When RhAl (Pm-3m) is measured, a = 2.99 Å (CsCl type). With r2SCAN+rVV10, we obtain for B2 RhAl in Pm-3m a lattice constant a of 2.971 Å.

In experiments on La2O3 (P-3m1), a = 3.93, c = 6.12 Å (hexagonal La2O3 type, X-ray diffraction). Calculations on A-type La2O3 with vdW-DF3-opt2 yield a lattice constant a of 3.924 Å and a c-axis lattice parameter of 6.078 Å.

Calculations on RbTbSe2 in #166 (using the r2SCAN-rVV10 relaxed structure) with PBE0 (remark: 4f levels left out) yield a calculated energy band gap of 3.36 eV.

In experiments on YGa2 (P6/mmm), a = 4.211, c = 4.112 Å (diffraction). With RPBE, we obtain for YGa2 in #191 a lattice constant a of 4.258 Å and a c-axis lattice parameter of 4.159 Å.